Computed values

DFT (PBEsol) run on Pt3Te4S2 in R3 finished: density = 9.752 g/cm³, mean distance to the nearest neighbour = 2.556 Å, lattice constant a = 6.739 Å, lattice constant c = 15.06 Å, mean distance from Te to its 3 nearest neighbours = 2.655 Å
DFT (PBEsol) run on ordered In0.5Ga0.5ScO3 in R3, #146 finished: density = 5.382 g/cm³, mean distance to the nearest neighbour = 2.021 Å, lattice constant a = 5.289 Å, lattice constant c = 14.15 Å, mean distance from Sc to its 6 nearest neighbours = 2.121 Å
DFT (PBE) run on ZnCd3Se4 in P-43m finished: density = 5.300 g/cm³, mean distance to the nearest neighbour = 2.572 Å, lattice constant a = 6.083 Å, mean distance from Cd to its 4 nearest neighbours = 2.679 Å, mean distance from Zn to its 4 nearest neighbours = 2.507 Å
DFT (PBEsol) run on Mg2Cd2ZnCuO6 in Cm finished: density = 5.277 g/cm³, mean distance to the nearest neighbour = 1.998 Å, lattice constant a = 17.05 Å, lattice constant b = 3.386 Å, lattice constant c = 5.442 Å, β of the conventional cell = 93.21 °
DFT (PBEsol) run on Ta3MnLiNaO8 in R3m, #160 finished: density = 7.503 g/cm³, mean distance to the nearest neighbour = 2.025 Å, lattice constant a = 6.054 Å, lattice constant c = 15.81 Å, mean distance from Li to its 4 nearest neighbours = 2.165 Å, mean distance from Na to its 4 nearest neighbours = 2.171 Å
DFT (PBEsol) run on LiNa2S3 in Amm2, #38 finished: density = 2.042 g/cm³, mean distance to the nearest neighbour = 2.459 Å, lattice constant a = 5.133 Å, lattice constant b = 12.82 Å, lattice constant c = 7.370 Å, mean distance from Na to its 6 nearest neighbours = 2.797 Å
PBE+D3(BJ) run on ordered BiSbSe1.5S0.5Te in Pm, #6 finished: density = 6.907 g/cm³, mean distance to the nearest neighbour = 2.849 Å, lattice constant a = 7.180 Å, lattice constant b = 4.144 Å, lattice constant c = 9.869 Å, β of the conventional cell = 103.9 °
DFT (PBEsol) run on ordered Ge0.5Sn0.25Si0.25O2 in Immm, #71 finished: density = 5.952 g/cm³, mean distance to the nearest neighbour = 1.855 Å, lattice constant a = 5.853 Å, lattice constant b = 6.265 Å, lattice constant c = 6.392 Å, mean distance from Si to its 6 nearest neighbours = 1.838 Å
DFT (PBEsol) run on MgZnAl4S8 in F-43m finished: density = 2.958 g/cm³, mean distance to the nearest neighbour = 2.374 Å, lattice constant a = 10.06 Å, mean distance from Zn to its 4 nearest neighbours = 2.344 Å, mean distance from Mg to its 4 nearest neighbours = 2.382 Å
DFT (PBE) run on Al4YN5 in Immm, #71 finished: density = 4.484 g/cm³, mean distance to the nearest neighbour = 2.042 Å, lattice constant a = 2.969 Å, lattice constant b = 4.433 Å, lattice constant c = 15.02 Å, mean distance from Al to its 6 nearest neighbours = 2.118 Å
DFT (PBE) run on BiAuAg4 in C2, #5 finished: density = 11.60 g/cm³, mean distance to the nearest neighbour = 2.948 Å, lattice constant a = 9.450 Å, lattice constant b = 5.251 Å, lattice constant c = 5.788 Å, β of the conventional cell = 123.4 °
DFT (PBE) run on AgCs5S3 in P-62m, #189 finished: density = 3.733 g/cm³, mean distance to the nearest neighbour = 3.092 Å, lattice constant a = 9.268 Å, lattice constant c = 5.194 Å, mean distance from S to its nearest neighbour = 2.559 Å
DFT (PBE) run on ordered Al0.25Ga0.75P in P-43m, #215 finished: density = 3.579 g/cm³, mean distance to the nearest neighbour = 2.382 Å, lattice constant a = 5.507 Å, mean distance from Al to its 4 nearest neighbours = 2.380 Å, mean distance from Ga to its 4 nearest neighbours = 2.386 Å
DFT (PBE) run on FeRuPb2O6 in Fm-3m, #225 (remark: not the ground state) finished: density = 8.770 g/cm³, mean distance to the nearest neighbour = 2.137 Å, lattice constant a = 7.966 Å, mean distance from Pb to its 12 nearest neighbours = 2.816 Å
r2SCAN meta-GGA run on Si6Sn5Ge in P31m, #157 finished: density = 4.427 g/cm³, mean distance to the nearest neighbour = 2.470 Å, lattice constant a = 7.237 Å, lattice constant c = 6.904 Å, mean distance from Ge to its 4 nearest neighbours = 2.490 Å, mean distance from Sn to its 4 nearest neighbours = 2.647 Å
r2SCAN meta-GGA run on Ta3Nb3C5N in Pm finished: density = 10.35 g/cm³, mean distance to the nearest neighbour = 2.136 Å, lattice constant a = 5.211 Å, lattice constant b = 2.995 Å, lattice constant c = 9.207 Å, β of the conventional cell = 91.14 °
DFT (PBE) run on Ni2Co2MoV in C2, #5 finished: density = 8.970 g/cm³, mean distance to the nearest neighbour = 2.518 Å, lattice constant a = 4.415 Å, lattice constant b = 7.687 Å, lattice constant c = 4.411 Å, β of the conventional cell = 109.1 °
DFT (PBE) run on rhombohedral BiFeO3 in R3c (remark: not the ground state) finished: density = 8.419 g/cm³, mean distance to the nearest neighbour = 2.058 Å, lattice constant a = 5.560 Å, lattice constant c = 13.83 Å, mean distance from Fe to its 6 nearest neighbours = 2.016 Å; vs experiment: density = 8.33 g/cm³ (rhombohedral R3c, powder, X-ray density, XRD Rietveld), a = 5.58, c = 13.857 Å (powder X-ray diffraction)
DFT (PBEsol) run on ZrHf2Si3O12 in P1, #1 finished: density = 4.303 g/cm³, mean distance to the nearest neighbour = 1.714 Å, lattice constant a = 5.585 Å, lattice constant b = 5.858 Å, lattice constant c = 8.698 Å, mean distance from Hf to its 4 nearest neighbours = 1.957 Å
DFT (PBEsol) run on ordered Li2Zn0.5Cd0.5Cl4 in F-43m, #216 finished: density = 2.872 g/cm³, mean distance to the nearest neighbour = 2.405 Å, lattice constant a = 10.42 Å, mean distance from Zn to its 4 nearest neighbours = 2.291 Å, mean distance from Cd to its 4 nearest neighbours = 2.444 Å
DFT (PBE) run on hafnium germanate in P2/c, #13 finished: density = 6.986 g/cm³, mean distance to the nearest neighbour = 1.931 Å, lattice constant a = 5.457 Å, lattice constant b = 5.475 Å, lattice constant c = 5.698 Å, β of the conventional cell = 118.4 °
DFT (PBEsol) run on ordered KI0.25Cl0.75 in Pm-3m, #221 finished: density = 2.355 g/cm³, mean distance to the nearest neighbour = 3.250 Å, lattice constant a = 6.501 Å, mean distance from I to its 6 nearest neighbours = 3.250 Å, mean distance from Cl to its 6 nearest neighbours = 3.250 Å
r2SCAN meta-GGA run on LaBC in I4mm finished: density = 4.706 g/cm³, mean distance to the nearest neighbour = 1.800 Å, mean distance from C to its nearest neighbour = 1.384 Å, mean distance from B to its nearest neighbour = 1.384 Å
DFT (PBEsol) run on Ba2CaNBi in P4/mmm, #123 finished: density = 5.910 g/cm³, mean distance to the nearest neighbour = 2.831 Å, lattice constant a = 5.555 Å, lattice constant c = 4.897 Å, mean distance from Ba to its 2 nearest neighbours = 2.777 Å, mean distance from Ca to its 2 nearest neighbours = 2.448 Å